{"formula": "Sb2Te3", "sg": "Pnma, no. 62", "xc": "PET-OMat-S+D3(BJ) (machine-learned potential)", "mean atomic volume [Å³/atom]": 32, "experiment": "Sb2Te3 (R-3m): volume = 31.97 Å³/atom (302 K, diffraction)"}
{"formula": "AgCuAl", "sg": "Imm2, no. 44", "xc": "MACE-MPA-0 (machine-learned potential)", "remark": "doubtful", "elastic stiffness constant C44 [GPa]": 63.03, "VRH Poisson's ratio": 0.394, "isotropic aggregate V_P [km/s]": 4.151, "S-wave velocity of the polycrystalline material [km/s]": 1.738, "θ_D from elastic constants [K]": 238.7}